Computed values

Task: estimate the HISS result for Hg3S2Se (Imm2).
Answer: computed band gap 0.55 eV

Q: What does PBEsol+DMFT give for PtPd₃Fe₄ (#21)?
A: The computed band gap is 0.00 eV.

Q: What does HSE06 give for Al2Se5 (I4/m) (-0.5% biaxial strain in the (001) plane)?
A: The computed band gap is 2.39 eV.

Q: What does SCAN give for Ti2CSi (P63/mmc) (+1.5% biaxial strain in the (0001) plane)?
A: The computed band gap is 0.00 eV.

Task: estimate the HSE06 result for CdZn4S4Te (R3m) (on the lattice of MgZn4S4Te).
Answer: computed band gap 1.08 eV

Q: What does GW (G₀W₀@LDA) give for NaCl (+1.6% biaxial strain in the (110) plane)?
A: The computed band gap is 7.96 eV.
In experiments on unstrained NaCl (Fm-3m), the band gap is 9.0 eV (approximate, optical absorption).

Q: What does r²SCAN give for CuNi₂Hf (#139)?
A: The computed band gap is 0.00 eV.

Q: What does LDA give for ZnPbMg₂Se₄ (#121) (on the lattice of Mg2HgZnSe4)?
A: The computed band gap is 1.04 eV.

Task: estimate the r²SCAN result for CsSbBr₆ (#148) (on the lattice of CsSbCl6).
Answer: computed band gap 1.21 eV

Q: What does r2SCAN-L give for Nb3WO8 (Pm-3m) (+0.8% uniaxial strain along [111])?
A: The computed band gap is 0.00 eV.

Task: estimate the HSE06 result for CuSr₂O₃ (#71) (-2% biaxial strain in the (010) plane).
Answer: computed band gap 0.00 eV
Experimentally, unstrained CuSr2O3 (single-chain cuprate, Immm) has a band gap of 1.5 eV.

Task: estimate the DD-RSH-CAM result for B3N2P (I-4m2) (at 5 GPa).
Answer: computed band gap 2.32 eV